Computed values

r2SCAN+rVV10 gives lead germanate in P3 a volume of 16.7 Å³/atom. Experiment gives it a volume of 16.76 Å³/atom (diffraction). OFR2 gives TiBr4 in Pa-3 a volume of 34.4 Å³/atom. Experimentally, it has a volume of 35.67 Å³/atom (diffraction). LDA predicts that zinc dibromide in I4₁/acd has a lattice constant a of 10.918 Å and a lattice constant c of 21.446 Å. As measured, it has a = 11.389, c = 21.773 Å (diffraction). BLYP predicts that Na₃WO₄Cl in P4/nmm has a lattice constant a of 7.657 Å and a lattice constant c of 5.456 Å. Measurements on it find a = 7.518, c = 5.36 Å (293 K, diffraction).